First-principles data

bcc W by r2SCAN → average DOS within approximately ±0.2 eV of the Fermi level 0.390 states/eV per atom, avg. Fermi velocity vF 8.568 10⁵ m/s
AsIn2N [P-4m2] by WC (remark: doubtful) → average DOS within approximately ±0.2 eV of the Fermi level 0.138 states/eV per atom
hexagonal NiTe by PBEsol (remark: doubtful) → average DOS within approximately ±0.2 eV of the Fermi level 0.587 states/eV per atom, avg. Fermi velocity vF 4.934 10⁵ m/s, polarization-averaged intraband plasma energy 6.014 eV, unscreened plasma frequency along c 6.734 eV
CsCl-type BeNi by SCAN → average DOS within approximately ±0.2 eV of the Fermi level 0.430 states/eV per atom, avg. Fermi velocity vF 4.264 10⁵ m/s
alpha-Al, +1.5% biaxial strain in the (001) plane by PBE+D4 → average DOS within approximately ±0.2 eV of the Fermi level 0.386 states/eV per atom, avg. Fermi velocity vF 14.89 10⁵ m/s, polarization-averaged intraband plasma energy 12.46 eV, ωp (basal plane) 12.54 eV, unscreened plasma frequency along c 12.28 eV, orientationally averaged ρλ figure of merit 5.044 10⁻¹⁶ Ω m²; vs measured: unstrained Al (Fm-3m): plasma energy = 14.98 eV, plasma energy = 15.1 eV (Drude plasma energy), plasma energy = 14.9 eV, product of resistivity and mean free path = 7.6 10⁻¹⁶ Ω m² (single crystal, by Fuchs' model, residual resistivity against thickness)
Cr3Si-type Mo3Si by PBE (remark: doubtful) → average DOS within approximately ±0.2 eV of the Fermi level 0.410 states/eV per atom
beta-LiAl [Fd-3m], -1.5% uniaxial strain along [111] by PBEsol → average DOS within approximately ±0.2 eV of the Fermi level 0.176 states/eV per atom, avg. Fermi velocity vF 5.505 10⁵ m/s, polarization-averaged intraband plasma energy 2.998 eV, unscreened plasma frequency along c 2.597 eV, orientationally averaged ρλ figure of merit 32.34 10⁻¹⁶ Ω m², product of resistivity and electron mean free path in the ab plane 28.93 10⁻¹⁶ Ω m²
CaNi2P2 [I4/mmm], on the lattice of CaNi2Si2 by PBE → average DOS within approximately ±0.2 eV of the Fermi level 0.484 states/eV per atom
AlB2-type B2Ti, +1.2% uniaxial strain along [1-100] by PBEsol → average DOS within approximately ±0.2 eV of the Fermi level 0.123 states/eV per atom, polarization-averaged intraband plasma energy 3.520 eV, orientationally averaged ρλ figure of merit 23.47 10⁻¹⁶ Ω m², ΔE vs. the undeformed cell 2.399 meV per atom, tension-positive uniaxial stress 7.601 GPa
VF2 [Fm-3m] by PBE → average DOS within approximately ±0.2 eV of the Fermi level 0.713 states/eV per atom, avg. Fermi velocity vF 1.768 10⁵ m/s, spin polarization near EF 100 %, highest spin moment of any atom 2.739 Bohr magnetons
rock-salt LaP, -0.75% uniaxial strain along [001] by LDA (VWN) → average DOS within approximately ±0.2 eV of the Fermi level 0.101 states/eV per atom
CNNb4Si2 [P-3m1] by RPBE → average DOS within approximately ±0.2 eV of the Fermi level 0.418 states/eV per atom
B2 AlCo [Pm-3m], at 12 GPa by r2SCAN → average DOS within approximately ±0.2 eV of the Fermi level 0.308 states/eV per atom, avg. Fermi velocity vF 3.202 10⁵ m/s
AgCuSn2 [P3m1] by r2SCAN → average DOS within approximately ±0.2 eV of the Fermi level 0.426 states/eV per atom, polarization-averaged intraband plasma energy 8.323 eV, ωp (basal plane) 8.429 eV, unscreened plasma frequency along c 8.106 eV, orientationally averaged ρλ figure of merit 8.277 10⁻¹⁶ Ω m², product of resistivity and electron mean free path in the ab plane 8.059 10⁻¹⁶ Ω m²
AgW3 [Pm-3m] by PW91 → average DOS within approximately ±0.2 eV of the Fermi level 0.541 states/eV per atom, avg. Fermi velocity vF 6.433 10⁵ m/s
NaCl-type AsSn by AM05 → average DOS within approximately ±0.2 eV of the Fermi level 0.310 states/eV per atom, avg. Fermi velocity vF 15.12 10⁵ m/s, polarization-averaged intraband plasma energy 8.917 eV, orientationally averaged ρλ figure of merit 9.251 10⁻¹⁶ Ω m²